Simulation summary

With optB88-vdW+U, we obtain for ZnIn2Se4 (P-42m) (+2% biaxial strain parallel to (001)) a mean atomic volume of 28.0 Å³/atom. In the lab, unstrained ZnIn2Se4 (I-4) shows a volume of 26.60 Å³/atom (diffraction). With MACE-MPA-0 (machine-learned potential), we obtain for Ba2SrZr3O9 (P3m1) a mean atomic volume of 15.2 Å³/atom. With TPSS, we obtain for cubic Na3Sb (Fm-3m) (+1% uniaxial strain along [001]) a mean atomic volume of 26.7 Å³/atom. Experiment gives unstrained Na3Sb (P63/mmc) a volume of 29.48 Å³/atom (diffraction). Calculations on AgGeSiAsP2 (P1) with SevenNet-0 (machine-learned potential) (remark: doubtful: it relaxed to a cell whose proportions differ from the given one's by over 8%) yield a mean atomic volume of 21.5 Å³/atom. With PET-OMat-S+D3(BJ) (machine-learned potential), we obtain for As2Se3 (C2/m) ([100] axis strained uniaxially by +3%) a mean atomic volume of 23.7 Å³/atom. Measurements on unstrained As2Se3 (C2/m) find a volume of 23.13 Å³/atom (diffraction). Calculations on ScAlNb2O8 (P2) with r2SCAN meta-GGA yield a mean atomic volume of 10.9 Å³/atom. Calculations on WGe2 (I4/mmm) with DFT (PBEsol) yield a mean atomic volume of 14.9 Å³/atom. Calculations on AgInZrSe3 (P21/m) with optB88-vdW yield a mean atomic volume of 25.8 Å³/atom.